DFT results

Task: estimate the PBEsol result for the (10-10) facet of alpha-gallium trifluoride (film 7.2 angstroms in thickness).
Answer: ionisation energy 9.56 eV

Task: estimate the PBE result for Sb_S in LaCsS2 (space group R-3m) (sublattice concentration 1/14).
Answer: total magnetization of the cell 0.998 μB and maximum spin magnetic moment on a single atom 0.264 μB

Q: What does PBE+D3(BJ) give for a nanosheet of W2S3Se (space group Pm) (2-layer slab) (remark: doubtful)?
A: The E_vac − E_CBM is 3.84 eV.

Q: What does HSE06@PBE give for neutral Si_Ge (site 2 of 2) in Ge3SiO8 (space group Immm) (36 atoms/cell)?
A: The calculated maximum bandgap in the neighbourhood of the Fermi energy is 3.770 eV and the calculated electronic gap between occupied and empty levels is 3.770 eV.

Q: What does PBE give for tetragonal TlInSe2 (space group I4/mcm)?
A: The calculated minimum vertical band gap is 0.446 eV.
As measured, it has a smallest direct gap of 1.36 eV (TlSe type, single crystal, forbidden direct transition fit, optical absorption).

Q: What does PBE give for the (11-20) surface of TiNbCN (space group R3m) (9.3 Å film)?
A: The average nearest-neighbor distance ⟨dNN⟩ is 2.088 angstrom, the vertical distance between the film's topmost and bottommost nuclei is 7.770 angstrom and the shortest interatomic contact is 1.983 angstrom.

Task: estimate the PET-OMAD-S (machine-learned potential) result for the (111) facet of Cu2O (dicopper oxide) (space group Pn-3m) (film 5.0 angstroms in thickness).
Answer: γ_surf 0.86 J/m²

Q: What does AM05 give for SnNiCu2 (space group Cmcm)?
A: The electronic density of states near the Fermi level (within about 0.2 eV) is 0.450 states/eV per atom.

Q: What does PBE+SOC give for the (11-20) surface of Sn2SeTe (space group R-3m) (8.6 Å film) (remark: doubtful: it includes the strain energy of another functional's geometry)?
A: The γ_surf is 0.19 J/m².

Task: estimate the PBE+D3(BJ) result for As substituting for S in WMoS2Se2 (space group P-6m2) (under +1.5% of biaxial strain in the (0001) plane (on the ordered crystal's own axes), 12.5% As).
Answer: calculated maximum bandgap in the neighbourhood of the Fermi energy 0.489 eV and calculated electronic gap between occupied and empty levels 0.000 eV
Measurements on WMoS2Se2 (alloy, P63/mmc) find an optical gap of 1.74 eV (nanostructure, UV-Vis absorbance).

Task: estimate the PBEsol result for a sheet of BiSbTe3.
Answer: E_vac − E_CBM 4.38 eV

Task: estimate the PBE result for 2H-BaMnO3 (space group P63/mmc) (remark: not the ground state).
Answer: maximum spin magnetic moment on a single atom 2.811 μB
Experimentally, it has an ordered moment of 1.31 μB (for Mn, 1.7 K, neutron powder diffraction).

Task: estimate the PBE result for the (10-10) surface of NiAs-type NiBi (space group P63/mmc) (7.2 Å film).
Answer: γ_surf 0.68 J/m²

Task: estimate the PBE+D3(BJ) result for 3R-WS2 (space group R3m).
Answer: V/N 17.4 Å³ per atom
As measured, it has a volume of 17.74 Å³/atom (diffraction).

Task: estimate the r²SCAN result for V substituting for Hf (site 1 of 2) in Hf2Si3C5 (space group Cm) (1 in 6).
Answer: substitution energy E_sub 0.56 eV

Q: What does mBJ give for PbHfZr2Ba4O12 (space group I4/mmm) (remark: doubtful)?
A: The harmonic mean of the directional hole effective masses is 2.071 m₀.

Q: What does MACE-MPA-0 (machine-learned potential) give for neutral V_Si (site 3 of 4) in TiHfSi4 (space group Amm2) (pure-element reservoirs, 30-atom supercell)?
A: The defect formation enthalpy ΔHf is 1.85 eV.

Task: estimate the PBEsol result for neutral As_i in Al3GaAs2SbP (space group Pm) (32 atoms/cell).
Answer: calculated electronic gap between occupied and empty levels 0.000 eV

Q: What does LDA give for the (11-20) facet of GaInNAs (space group R3m) (film 5.6 angstroms in thickness)?
A: The E_vac − E_CBM is 4.96 eV.

Task: estimate the rev-vdW-DF2 result for the (010) facet of TiAg2BaS4 (space group I222) (film 3.5 angstroms in thickness).
Answer: E_vac − E_CBM 4.28 eV

Q: What does optB88-vdW give for the (001) facet of TiHf3O8 (space group Immm) (film 10.1 angstroms in thickness) (remark: doubtful: it includes the strain energy of another functional's geometry)?
A: The γ_surf is 1.32 J/m².

Task: estimate the PBE+D3(BJ) result for neutral Mo_Ta in MoTaS4 (space group P-6m2) (pure-element reservoirs, 24-atom supercell).
Answer: defect formation enthalpy ΔHf 0.43 eV

Task: estimate the MACE-MPA-0 (machine-learned potential) result for the (11-20) facet of Al4CuRu (space group R-3m) (film 6.1 angstroms in thickness).
Answer: γ_surf 1.15 J/m²

Task: estimate the PBEsol result for the (100) surface of PtNiGe2 (space group Pmn21) (5.3 Å film).
Answer: vacuum work function 4.46 eV